{"compound": "(11-20)-oriented delafossite silver aluminium oxide surface", "space_group": "R-3m", "system": "8.6 Å film", "experiment": "bulk AgAlO2 (3-layer polytype, R-3m): band gap 3.2 eV (powder, diffuse reflectance)", "method": "HSE06@PBE", "computed Eg [eV]": 2.79}
{"compound": "(11-20)-oriented rhombohedral PtCoO2 surface", "space_group": "R-3m", "system": "4.2 Å film", "method": "GGA-PBEsol", "E_vac − EF [eV]": 4.67}
{"compound": "orthorhombic Ta2TiC3", "space_group": "Immm", "system": "neutral C vacancy (VC) (site 2 of 2), 30-atom cell", "method": "r²SCAN", "average outward movement of the atoms coordinating the defect site [Å]": 0.095, "largest displacement of a host atom [Å]": 0.111}
{"compound": "rhombohedral MgZnO2", "space_group": "R3m", "system": "under +3% of biaxial strain in the (0001) plane ({111} on the underlying cubic axes)", "method": "GGA-PBE", "unit-cell parameter a [Å]": 3.369, "unit cell dimension c [Å]": 15.56}
{"compound": "tetragonal InGaAl2N4", "space_group": "P-42m", "system": "neutral interstitial N (N_{i}), 32-atom cell", "method": "GGA-PBEsol", "remark": "doubtful", "computed maximum bandgap in the neighbourhood of the Fermi energy [eV]": 0.634}
{"compound": "rhombohedral Pb2HfTiO6", "space_group": "R3m", "method": "GGA-PBE", "orientationally averaged effective hole mass (harmonic average) [m0]": 0.702}
{"compound": "ScZn2Te3H", "space_group": "P-6m2", "system": "(11-20) surface, 9.7 Å film", "method": "GGA-PBEsol", "IP [eV]": 4.83}
{"compound": "Mo2Fe", "system": "(001) slab, about 13 Å thick ({110} on the underlying cubic axes)", "method": "PW91", "net spin moment [μB per atom]": 0.72}
{"compound": "1T-stannic selenide", "system": "2D slab, 1 layer", "experiment": "SnSe2 (P-3m1): electron affinity 5.18 eV (n-type)", "method": "RPBE", "conduction band minimum below the vacuum level [eV]": 5.05}
{"compound": "L12 TiZn3", "space_group": "Pm-3m", "system": "(111) surface, 11.1 Å film", "method": "WC", "remark": "doubtful: it includes the strain energy of another functional's geometry", "surface energy σ [J/m^2]": 1.62}
{"compound": "trigonal W2Mo2S7Te", "space_group": "P3m1", "system": "Sb-on-W substitution (SbW) (next to 6 S), 1 in 6", "method": "PBE+D3(BJ)", "unit-cell parameter a [Å]": 3.242, "unit cell dimension c [Å]": 24.42, "average bond length at the dopant site (6 nearest neighbors) [Å]": 2.602, "lattice volume change on a per-atom basis [%]": 2.487}
{"compound": "tetragonal La4BiSb", "space_group": "I4mm", "method": "SevenNet-0 (machine-learned potential)", "isotropic shear modulus μ (Hill approximation) [GPa]": 14.71, "Young's modulus (Voigt–Reuss–Hill average) [GPa]": 40.35, "elastic stiffness coefficient c11 [GPa]": 63.17, "elastic stiffness coefficient c12 [GPa]": 47.62, "elastic stiffness coefficient c13 [GPa]": 42.93, "elastic stiffness coefficient c33 [GPa]": 78.99}
{"compound": "Li2ZrRh4Bi", "space_group": "R-3m", "system": "Ag substituting for Rh (14-fold site), 25% Ag", "method": "GGA-PBE", "density of states within about 0.4 eV of the Fermi energy [states/eV per atom]": 0.439}
{"compound": "(100)-oriented monoclinic TiNbGe2Si2 surface", "space_group": "C2", "system": "8.5 Å film", "method": "GGA-PBE", "computed Eg [eV]": 0.00}
{"compound": "BN", "space_group": "P-6m2", "system": "sheet, 1 layer", "method": "r²SCAN+rVV10", "cleavage energy [J/m^2]": 0.36}
{"compound": "TaNb5N6", "space_group": "P-62m", "system": "(10-10) surface, 8.9 Å film", "method": "MACE-MPA-0 (machine-learned potential)", "surface energy σ [J/m^2]": 2.43}
{"compound": "rhombohedral Sc2InGaO6", "space_group": "R3", "system": "neutral Cu interstitial (Cu_{i}), 40-atom cell, from the pure elements", "method": "GGA-PBEsol", "ΔEf [eV]": 4.37}
{"compound": "(10-10)-oriented dhcp elemental potassium surface", "system": "8.2 Å film", "method": "r²SCAN", "density of states within about 0.2 eV of the Fermi energy [states/eV per atom]": 0.874}
{"compound": "(0001)-oriented trigonal Cu2ZrP2 surface", "space_group": "P-3m1", "system": "18.2 Å film", "method": "RPBE", "remark": "doubtful: it includes the strain energy of another functional's geometry", "surface energy σ [J/m^2]": 0.50}
{"compound": "rhombohedral RbGdS2", "space_group": "R-3m", "experiment": "RbGdS2 (R-3m): band gap 3.86 eV (doped, band edge in photoluminescence excitation)", "method": "GGA-PBEsol", "computed Eg [eV]": 1.81}
{"compound": "orthorhombic Hg2ZnTeS2", "space_group": "Imm2", "method": "Stillinger-Weber (force field)", "mean atomic volume [A^3/atom]": 26.0}
{"compound": "(11-20)-oriented rhombohedral Ga4P2AsSb surface", "space_group": "R3m", "system": "4.1 Å film", "method": "r²SCAN", "mean NN distance [Å]": 2.346, "film thickness measured between the outermost atomic centers [Å]": 3.041, "smallest interatomic separation [Å]": 2.284}
{"compound": "orthorhombic CsTlP2S6", "space_group": "Imm2", "method": "GGA-PBEsol", "unit-cell parameter a [Å]": 7.078, "unit-cell parameter b [Å]": 9.063, "unit cell dimension c [Å]": 8.343, "D_calc [g/cm³]": 3.671, "mean NN distance [Å]": 2.296, "smallest interatomic separation [Å]": 1.987}
{"compound": "beta-tin Si", "space_group": "I41/amd", "system": "neutral H interstitial, 32-atom cell", "method": "PBE+D3(BJ)", "density of states within about 0.4 eV of the Fermi energy [states/eV per atom]": 0.369}